First-principles data

Compound; Symmetry; expt.; Functional; Remark; Formation energy [eV/atom]
FeCo2Ge; P4/mmm; FeCo2Ge (Fm-3m): formation enthalpy -46 kJ/mol (give or take 0.022, at 298 K, by direct synthesis calorimetry); TM; doubtful: it includes the strain energy of another functional's geometry; -0.3
tetragonal Nb4Mn; No. 87; -; PET-OMat-S (machine-learned potential); -; 0.0
Ba2OsN2; I4/mmm; -; TM; -; -0.4
MnFe3S4; P-42m; -; HSE06; -; -0.8
hexagonal ZrCu2Sn; No. 194; -; OFR2; -; -0.3
Sc2Zr3N4; P-3m1; -; rSCAN; -; -1.9
trigonal Cd3BeSSe3; No. 156; -; WC; -; -0.5
SrCaCu2As2; P-3m1; -; rSCAN; doubtful: it includes the strain energy of another functional's geometry; -0.9